Computed values

Calculations on ZrSiO4 [I41/amd] (+3% biaxial strain in the (110) plane) with DFT (PBEsol) yield a cell volume per atom of 11 Å³ per atom. In experiments on unstrained ZrSiO4 (I41/amd), the volume is 10.95 Å³/atom (diffraction). With DFT (PBEsol), we obtain for orthorhombic Sr₂MnO₃ [Immm] (-1% uniaxial strain along [010]) a cell volume per atom of 14 Å³ per atom.